crystal  symmetry  case  method  calculated energy gap [eV]  lab value
cubic ordered BaZr0.5Ti0.5O3  Fm-3m  -  HSE06  3.88  BaZr0.5Ti0.5O3 (alloy, Pm-3m): band gap 3.3 eV (diffuse reflectance)
orthorhombic PbSc2Se4  Pnma  -  r²SCANh  2.13  -
orthorhombic ordered Ge0.5Si0.5O2  P21212  +2.4% biaxial strain in the (100) plane, other dimensions held  GLLB-SC  4.67  -
cotunnite HfO2  Pnma  -0.75% biaxial strain in the (100) plane  HSE06@PBE  5.07  unstrained HfO2 (phase not stated): band gap 5.8 eV (approximate)
SrAl2TiO6  R32  at 5 GPa  HSE06  3.14  -
hexagonal B4N3P  P-6m2  -  HSE06@PBE  0.38  -
zincblende GaP  -  -  PBE  1.59  band gap 2.26 eV (approximate)
ScInN2  Cm  +1.2% shear strain between [001] and [010]  PBE  1.46  -
hexagonal PtFeSb  P-62m  at 2 GPa  vdW-DF  0.00  -
Sn4SiGe5  Imm2  +1.5% uniaxial strain along [010]  PBE  0.00  -
orthorhombic Si3CGe2  Imm2  -  rSCAN  0.00  -
willemite-II Si3N4  -  -  HSE06@PBE  5.55  Si3N4 (amorphous): band gap 5.0 eV (approximate value)
Si  C2/m  -  LDA  0.15  Si (adamantine, Fd-3m): band gap 1.12 eV (300 K)
ZrTa2Nb3N6  Cm  +0.75% uniaxial strain along [001]  PBEsol  0.00  -
monoclinic Pt2SnTiS8  C2/m  -  PBE  0.39  -
rhombohedral InScO3  R-3  -  PBEsol0  5.50  -